Calculated properties

Task: estimate the PBE+D3(BJ) result for 1T-Nb2CS2 (P-3m1).
Answer: cell parameter a 3.241 Å, c-axis length 8.430 Å, calculated density 5.673 g cm⁻³, ⟨dNN⟩ 2.324 Å and average interlayer spacing 8.430 Å
In experiments on it, a = 3.269, c = 8.547 Å (diffraction).

Q: What does rev-vdW-DF2 give for Ge2MnTe4 (R3m)?
A: The cell parameter a is 4.026 Å, the c-axis length is 40.03 Å, the calculated density is 6.299 g cm⁻³, the ⟨dNN⟩ is 2.763 Å and the average interlayer spacing is 13.34 Å.

Task: estimate the GGA-PBE result for Se at the P position (Se_P) in LiHgP (R3m) (25% Se doping, +3% biaxial strain in the (111) plane).
Answer: cell parameter a 4.486 Å, c-axis length 10.97 Å, avg. dopant–NN distance (8 neighbors) 2.827 Å and ΔV/V (per-atom volumes) 4.269 %

Q: What does GGA-PBEsol give for a (100) film of HgIn2 (film thickness ~9 Å)?
A: The cell parameter a is 3.420 Å, the lattice parameter b is 12.59 Å, the ⟨dNN⟩ is 3.139 Å and the vertical height h between the lowest and highest atoms is 6.917 Å.

Task: estimate the GGA-PBE result for Cl at the O position (Cl_O) in magnesium oxide (Fm-3m) (sublattice concentration 1/27).
Answer: cell parameter a 4.310 Å, avg. dopant–NN distance (6 neighbors) 2.371 Å and ΔV/V (per-atom volumes) 4.561 %

Task: estimate the GGA-PBEsol result for 4H-Ge (P63/mmc).
Answer: cell parameter a 4.009 Å and c-axis length 13.13 Å
Experiment gives it a = 3.99, c = 13.107 Å (4-layer polytype, powder X-ray diffraction refinement).

Q: What does GGA-PBEsol give for AgRhO2 (P63/mmc)?
A: The cell parameter a is 3.056 Å, the c-axis length is 12.41 Å, the calculated density is 8.029 g cm⁻³, the ⟨dNN⟩ is 2.048 Å and the minimum atomic pair distance r_min is 2.030 Å.

Q: What does GGA-PBE give for Ga substituting for Fe in Co2FeAl (Fm-3m) (1 in 8)?
A: The cell parameter a is 5.701 Å, the avg. dopant–NN distance (8 neighbors) is 2.494 Å and the ΔV/V (per-atom volumes) is 0.186 %.

Task: estimate the GGA-PBE result for Ni2Cu (P-3m1).
Answer: cell parameter a 2.503 Å and c-axis length 6.174 Å

Q: What does GGA-PBE give for In at the Sc position (In_Sc) in cryolite-type Na3ScCl6 (sublattice concentration 1/4)?
A: The cell parameter a is 6.797 Å, the lattice parameter b is 7.217 Å, the c-axis length is 12.16 Å, the avg. dopant–NN distance (6 neighbors) is 2.555 Å and the ΔV/V (per-atom volumes) is 0.569 %.

Q: What does r2SCAN+D3(BJ) give for β-PbO (Pbcm)?
A: The cell parameter a is 5.938 Å, the lattice parameter b is 5.530 Å, the c-axis length is 4.722 Å, the calculated density is 9.562 g cm⁻³, the ⟨dNN⟩ is 2.233 Å and the average interlayer spacing is 5.938 Å.
Experiment gives it a = 5.893, b = 5.49, c = 4.753 Å (diffraction, on the paper's own axes) and a density of 9.4 g/cm³ (massicot).

Task: estimate the GGA-PBEsol result for Mn substituting for Co in TaNbCo4 (F-43m) (1 in 16).
Answer: cell parameter a 6.648 Å, avg. dopant–NN distance (6 neighbors) 2.333 Å and ΔV/V (per-atom volumes) 0.491 %

Q: What does r2SCAN meta-GGA give for Ni substituting for Co in CaCo2As2 (I4/mmm) (1 in 10)?
A: The cell parameter a is 4.007 Å, the c-axis length is 10.13 Å, the avg. dopant–NN distance (4 neighbors) is 2.354 Å and the ΔV/V (per-atom volumes) is 0.141 %.

Q: What does GGA-PBEsol give for Zn substituting for Al (next to 4 As) in Al3InPAs3 (Pm) (1 in 12)?
A: The cell parameter a is 6.684 Å, the lattice parameter b is 4.010 Å, the c-axis length is 6.954 Å, the avg. dopant–NN distance (4 neighbors) is 2.421 Å and the ΔV/V (per-atom volumes) is -0.379 %.

Q: What does GGA-PBEsol give for N substituting for O (next to 3 Cd and 1 Sn) in CdSnO3 (C2/m) (8.33% N)?
A: The cell parameter a is 12.12 Å, the lattice parameter b is 3.271 Å, the c-axis length is 7.378 Å, the avg. dopant–NN distance (4 neighbors) is 2.202 Å and the ΔV/V (per-atom volumes) is 0.930 %.

Q: What does GGA-PBE give for O at the N position (O_N) in Sc3InN (P4/mmm) (16.7% O doping, -0.5% biaxial strain in the (001) plane)?
A: The cell parameter a is 4.448 Å, the c-axis length is 4.484 Å, the avg. dopant–NN distance (6 neighbors) is 2.255 Å and the ΔV/V (per-atom volumes) is -0.071 %.